Computed values

2H-tantalum disulfide, sheet, 3 layers by PBE+D3(BJ) -> work function Φ 5.96 eV [measured: TaS2 (P63/mmc): work function = 5.6 eV]
HfSnO4 (P-42_1m), (100)-oriented surface, 9.7 Å film by PBE -> E_surf 1.17 J m-2
SrCaTi2O6 (I-42m), (100)-oriented surface, 10.8 Å film by r2SCAN -> E_vac − E_CBM 3.50 eV
Pt3Zn3Ge2 (Pm) by PBE -> density of electronic states g(E) within roughly 0.4 eV on either side of the Fermi level 0.322 states/eV per atom
β-zirconium monosilicide, (010)-oriented surface, 19.8 Å film by LDA (remark: doubtful: it includes the strain energy of another functional's geometry) -> E_surf 2.39 J m-2
nickel oxide (NiO) (Fm-3m), neutral V_Ni, 32-atom cell by PBEsol (remark: doubtful) -> density of electronic states g(E) within roughly 0.4 eV on either side of the Fermi level 0.849 states/eV per atom, net magnetic moment of the simulation cell (spin only) 10.91 μ_B, maximum spin magnetic moment on a single atom 0.739 μ_B
B3 magnesium selenide, (110)-oriented surface, 8.4 Å film by HSE06@PBE -> calculated electronic band gap 3.74 eV [measured: bulk MgSe (zinc blende, F-43m): band gap = 4.05 eV (300 K)]
Mo4S5Se3 (P3m1), neutral V_Se (site 3 of 3), 36-atom cell by HSE06@PBE -> calculated largest eigenvalue gap in the neighborhood of the Fermi level 0.800 eV, calculated E_LUMO − E_HOMO 0.800 eV
In5Sb4Bi (R3m), (11-20) surface, 7.0 Å film by PBE+D3 -> E_vac − E_CBM 4.18 eV
BiSbTe3 (Cm) by PBE+D3(BJ) -> cell length a 20.22 angstrom, b 4.328 angstrom, c 14.17 angstrom, crystal density 7.277 g/cm^3, average nearest-neighbor distance 3.051 angstrom, β angle of the conventional unit cell 128.0 °
W4Re (R-3m), (0001)-oriented surface, 4.5 Å film by LDA -> density of electronic states g(E) within roughly 0.2 eV on either side of the Fermi level 1.137 states/eV per atom
Ga2SbBi (R3m), Te_Bi, 25% Te by PW91 -> density of electronic states g(E) within roughly 0.4 eV on either side of the Fermi level 0.173 states/eV per atom
fluorite-type lutetium dihydride (Fm-3m), neutral V_H, 24-atom cell by PBEsol -> density of electronic states g(E) within roughly 0.4 eV on either side of the Fermi level 0.235 states/eV per atom
Sn2Sb2SeTe4 (Cm) by PET-OMat-S (machine-learned potential) -> highest Gamma-point phonon wavenumber of the calculated cell 150.8 1/cm
rock-salt PbSe (Fm-3m) by PBE -> cell length a 6.208 angstrom, crystal density 7.945 g/cm^3, average nearest-neighbor distance 3.104 angstrom, minimum nearest-neighbour distance 3.104 angstrom [measured: a = 6.147 Å (300 K), density = 8.274 g/cm³ (NaCl type, 300 K)]
NiPdSi2 (Pmn21), (100) surface, 5.1 Å film by PET-OMat-S (machine-learned potential) -> E_surf 1.30 J m-2
RbYS2 (R-3m) by HSE06@PBE -> calculated electronic band gap 3.38 eV [measured: RbYS2 (R-3m): band gap = 4.04 eV (doped, band edge in photoluminescence excitation)]
zinc silicon nitride (ZnSiN2) (R3m) by PBEsol (remark: doubtful) -> relative permittivity ε_r (electronic contribution, averaged over directions) 6.143, n_avg (long-wavelength limit, mean over directions) 2.479 [measured: ZnSiN2 (Pna21): refractive index = 2.18 (film, at 676.4 nm, in the basal plane, TM guided mode, assumed to be n_y)]
Pd3Pt2NiGe3 (Pm) by PBEsol -> density of electronic states g(E) within roughly 0.4 eV on either side of the Fermi level 0.263 states/eV per atom
silver (Ag) (Cmcm) by PBEsol -> density of electronic states g(E) within roughly 0.4 eV on either side of the Fermi level 0.265 states/eV per atom, ħω_p (directional average) 9.078 eV, product of resistivity and electron mean free path, averaged over directions 8.249 10⁻¹⁶ Ω m² [measured: Ag (Fm-3m): plasma energy = 9.2 eV (Drude plasma energy)]
Hf2Zr2CN3 (R-3m), neutral V_C, 32-atom cell, from the pure elements by PET-OMat-S (machine-learned potential) -> defect formation enthalpy ΔH_f 2.03 eV
K3Cl2Br (Immm) by PBE -> formation energy from the elements -1.95 eV per atom
SrSc2HfGe2 (I4mm), (100) surface, 6.3 Å film by PBE -> density of electronic states g(E) within roughly 0.2 eV on either side of the Fermi level 1.186 states/eV per atom
beta-Sn (I41/amd), (001) surface, 4.0 Å film by LDA (remark: doubtful) -> work function Φ 4.76 eV [measured: Sn (I41/amd): work function = 4.42 eV]
SnSi3Ge4 (P-43m) by PBEsol -> formation energy from the elements 0.05 eV per atom
gallium tantalate (GaTaO4) (Pmc2_1) by HSE06@PBE -> calculated electronic band gap 4.73 eV [measured: GaTaO4 (P2/c): band gap = 4.61 eV (powder, diffuse reflectance)]
CoPtSi2 (P2_1), (001)-oriented surface, 9.6 Å film by PBEsol -> density of electronic states g(E) within roughly 0.2 eV on either side of the Fermi level 0.591 states/eV per atom
WVS2Se2 (P3m1), Bi substituting for W, 1 in 4 by optB88-vdW -> density of electronic states g(E) within roughly 0.4 eV on either side of the Fermi level 0.523 states/eV per atom, near-E_F spin polarization -15.49 %, net magnetic moment of the simulation cell (spin only) 2.51 μ_B, maximum spin magnetic moment on a single atom 0.663 μ_B
LiRhAl2 (Fm-3m), Cd_Al, 1 in 16 by PBEsol -> density of electronic states g(E) within roughly 0.4 eV on either side of the Fermi level 0.376 states/eV per atom
RuIr (P-6m2) by LDA -> density of electronic states g(E) within roughly 0.2 eV on either side of the Fermi level 0.915 states/eV per atom, mean Fermi velocity ⟨v_F⟩ 5.396 10⁵ m/s
Ga3P2As (Cmc2_1), (110)-oriented surface, 11.4 Å film by PBEsol -> E_surf 0.71 J m-2
InGaBiI (P6_3mc), (10-10)-oriented surface, 13.2 Å film by PBE -> average nearest-neighbor distance 2.961 angstrom, slab thickness d between the centres of the outermost atoms 13.37 angstrom, minimum nearest-neighbour distance 2.795 angstrom